{"formula": "orthorhombic SnHfS₃", "sg": "Pnma", "case": "-1% uniaxial strain along [010]", "xc": "PBEsol", "a-axis lattice constant [angstrom]": 9.160, "unit-cell parameter b [angstrom]": 3.630, "c lattice constant [angstrom]": 13.70, "D_calc [g cm⁻³]": 5.735, "average distance from each atom to its closest neighbor [angstrom]": 2.536, "d_min(Hf–first shell) [angstrom]": 2.507, "lab value": "SnHfS3 (Pnma): a = 9.139, b = 3.694, c = 13.875 Å (diffraction, on the paper's own axes); unstrained SnHfS3 (orthorhombic, Pnma): density 5.578 g/cm³ (calculated from X-ray cell)"}
{"formula": "monoclinic sodium monosilicide", "sg": "C2/c", "case": "+0.8% biaxial strain in the (001) plane", "xc": "PBEsol", "a-axis lattice constant [angstrom]": 11.98, "unit-cell parameter b [angstrom]": 6.436, "c lattice constant [angstrom]": 10.90, "D_calc [g cm⁻³]": 1.826, "average distance from each atom to its closest neighbor [angstrom]": 2.656, "d_min(Si–first shell) [angstrom]": 2.389, "lab value": "NaSi (C2/c): a = 12.17, b = 6.55, c = 11.15 Å (powder XRD, on the paper's own axes)"}